DFT results

crystal & symmetry & case & expt. & theory & remark & net spin moment [Bohr magnetons per atom] \\
\hline
MnFe$_4$Co$_2$ & Fmm2 & +1.6% biaxial strain in the (001) plane & - & LDA & - & 1.99 \\
HfTiVN$_3$ & C2/m & - & - & PBE & doubtful & 0.09 \\
Cs$_6$FeNiO$_5$ & Cm & - & - & r2SCAN & - & 0.15 \\
Mn$_6$GeSi & P4/mmm & on the lattice of Ru6GeSi & - & RPBE & - & 1.90 \\
CaCoNiP$_2$ & I-4m2 & +2.4% uniaxial strain along [001] & - & PBE & - & 0.18 \\
CrVO4-type PVO4 & Cmcm & -3.6% uniaxial strain along [100], other dimensions held & - & PBEsol0 & not the ground state & 0.33 \\
RuFe2Ni & P4/mmm & +3% uniaxial strain along [001], other dimensions held & - & r2SCAN & - & 1.99 \\
CrMnO$_4$ & Cmmm & +0.8% uniaxial strain along [001] & unstrained Mn0.5Cr0.5O2 (alloy, orthorhombically distorted rutile, CaCl2 type, Pnnm): saturation moment per atom 0.107 μB & PBE & - & 0.16 \\
Pb$_2$TiRuO$_6$ & Pmm2 & -1.6% biaxial strain in the (001) plane & - & vdW-DF-cx & - & 0.04 \\
H2CoO2 & P-3m1 & -1.6% biaxial strain in the (0001) plane & - & optB88-vdW & - & 0.60 \\
Co$_3$Au$_3$Sn$_2$ & R-3m & on the lattice of Co3Cu3Sn2 & - & LDA & - & 0.00 \\
PrHg$_2$ & P6/mmm & +1.2% shear strain between [1-100] and [0001] & - & PBE & not the ground state & 0.90 \\
FeCoMn$_2$B$_4$ & Pm & - & - & LDA & - & 0.57 \\
Fe3NiN & Pm-3m & - & saturation moment per atom 1.43 μB (powder) & SCAN & - & 1.73 \\
BaLaCo$_2$O$_6$ & P4/mmm & spins alternating (001) planes & Ba0.5La0.5CoO3 (P4/mmm): saturation moment per atom 0.4 μB (5 K, SQUID magnetometry) & PBE & doubtful & 0.00 \\
MoReSe$_4$ & Cm & on the lattice of MoReTe4 & - & PBE+D3(BJ) & - & 0.05 \\
calcite-type NiCO$_3$ & - & +3% shear strain between [11-20] and [1-100] & - & PBEsol & - & 0.00 \\
Ag$_2$Cu$_2$TeO$_6$ & C2/m & - & - & revPBE+D3(BJ) & - & 0.00 \\
BiMn2SbO6 & R3 & +0.75% biaxial strain in the (0001) plane & - & PBEsol & - & 0.80 \\
MgCo$_3$Ni$_3$Sn$_6$ & Cmm2 & -0.8% biaxial strain in the (001) plane & - & PBEsol & - & 0.07 \\
Ca$_2$FeSbO$_6$ & P2$_1$/m & - & - & optB88-vdW & not the ground state & 0.46 \\
Mn$_2$GaSi & Pmn2$_1$ & spins alternating (100) planes & - & AM05 & - & 0.00 \\
Cd$_2$Mn$_3$O$_8$ & C2/m & +3% biaxial strain in the (010) plane, other dimensions held & - & PBEsol+U & - & 0.69 \\
Co$_3$Ag$_3$Sn$_2$ & R3m & spins alternating (10-10) planes & - & PBE & - & 0.00 \\